First-principles data

Mg₂Sc₂S₃Te₂ (#164)
functional: rev-vdW-DF2
lowest optical phonon at the zone centre (negative if imaginary): -36.31 cm⁻¹

LaZrP₂ (#166)
functional: PBEsol
density of states within about 0.2 eV of the Fermi level: 0.402 states/eV per atom
mean Fermi velocity: 5.938 10⁵ m/s

sodium tetrathiotantalate (#121)
functional: SCAN0
calculated smallest direct gap: 4.968 eV

4H-tin disulfide, ε_[11-20] = +2%, uniaxial
functional: LDA
onset of strong absorption (10 per μm): 2.335 eV
reflectance at 589 nm: 30.00 %
refractive index at 589 nm: 3.378
extinction coefficient at 589 nm: 0.368
refractive index at 193 nm: 2.257
extinction coefficient at 193 nm: 2.579
measured: unstrained SnS2 (P-3m1): refractive index = 2.16 (at 589 nm, least principal value)

C₁₀Br₈ (#14)
functional: HSE06+D3(BJ)
remark: doubtful: it includes the strain energy of another functional's geometry
formation energy: 0.14 eV per atom

RbKCdO₂ (#107), ε_biax = -1.5% in the (001) plane
functional: r2SCAN
hole mass (harmonic mean over directions): 2.042 m_e
median energy of the optical transitions: 5.932 eV
energy relative to the unstrained cell: 1.696 meV/atom
mean in-plane stress, positive in tension: -0.678 GPa

V11Mn (Immm)
functional: PBEsol
density of states within about 0.4 eV of the Fermi level: 1.417 states/eV per atom
shear modulus (Hill average): 41.20 GPa
Young's modulus (Hill average): 115.9 GPa
Poisson's ratio (Hill average): 0.406
longitudinal speed of sound in a polycrystal: 6.232 km/s
transverse speed of sound in a polycrystal: 2.475 km/s

Ba₂Pt₂Au₂BiAsSn₂ (#6)
functional: r2SCAN
density: 10.53 g/cm³
mean distance to the nearest neighbour: 2.823 Å
lattice constant a: 4.754 Å
lattice constant b: 4.743 Å
lattice constant c: 11.05 Å
β of the conventional cell: 90.50 °

Ba₃InO (#221)
functional: WC
density of states within about 0.2 eV of the Fermi level: 0.908 states/eV per atom
shear modulus (Hill average): 18.07 GPa
Young's modulus (Hill average): 46.92 GPa
elastic constant C11: 60.40 GPa
elastic constant C12: 27.86 GPa
elastic constant C44: 19.39 GPa

trichromium silicide (#225)
functional: r2SCAN
remark: doubtful
density: 6.336 g/cm³
mean distance to the nearest neighbour: 2.502 Å
lattice constant a: 5.779 Å
mean distance from the Cr site to its 8 nearest neighbours: 2.502 Å
measured: Cr3Si (cubic, Pm-3n): density = 6.4 g/cm³ (298 K)

PtPdNiGa (#47)
functional: r2SCAN
lattice constant a: 3.595 Å
lattice constant b: 3.887 Å
lattice constant c: 3.913 Å
density: 13.06 g/cm³
mean distance to the nearest neighbour: 2.647 Å

Al5BNP3As2 (Pm), -1% biaxial strain in the (100) plane
functional: PBEsol
energy relative to the unstrained cell: 2.085 meV/atom
mean in-plane stress, positive in tension: -1.874 GPa

Zr₂WNb₂C₅ (#166)
functional: PBEsol
calculated band gap: 0.00 eV

Ir₂CdGa (#225)
functional: LDA
volume: 14.7 Å³ per atom

HfFe₂Ge (#225)
functional: SevenNet-0 (machine-learned potential)
remark: without LO-TO splitting
highest zone-center phonon: 162 cm⁻¹

NaLi2Ba3SbBi2 (Cm)
functional: SevenNet-l3i5 (machine-learned potential)
volume: 34.8 Å³ per atom

Ca₃MgAl₁₆ (#6)
functional: r2SCAN
density of states within about 0.4 eV of the Fermi level: 0.417 states/eV per atom

NaBaZnSb (#216)
functional: HSE06
electron effective mass: 0.21 electron masses

SiI₃At (#31)
functional: mTASK
electron effective mass: 2.31 electron masses

NbZr₃Se₆Te₂ (#156)
functional: r2SCAN+rVV10
remark: doubtful: it includes the strain energy of another functional's geometry
formation energy: -1.15 eV per atom

iron digermanide (#140), ε_[001] = +0.75%, uniaxial
functional: r2SCAN
lattice constant a: 5.913 Å
lattice constant c: 4.946 Å
density: 7.725 g/cm³
mean distance to the nearest neighbour: 2.528 Å
shortest distance from Fe to its first shell of neighbours: 2.473 Å
longest distance from Fe to its first shell of neighbours: 2.556 Å
measured: unstrained FeGe2 (I4/mcm): a = 5.899, c = 4.941 Å (diffraction); unstrained FeGe2 (tetragonal, I4/mcm): density = 7.7 g/cm³

Al₅N₂PAs₂ (#44)
functional: PET-MAD-S 1.6 (machine-learned potential)
formation energy: -0.74 eV per atom

TaNb₃C₄ (#11), under 3 GPa pressure
functional: PBEsol
lattice constant a: 6.268 Å
lattice constant b: 4.441 Å
lattice constant c: 7.002 Å
density: 9.671 g/cm³
mean distance to the nearest neighbour: 2.205 Å
mean distance from the C site to its 6 nearest neighbours: 2.217 Å

Sr2Sc2O5 (P4/mmm)
functional: SevenNet-l3i5+D3(BJ) (machine-learned potential)
elastic constant C44: 42.48 GPa
Poisson's ratio (Hill average): 0.371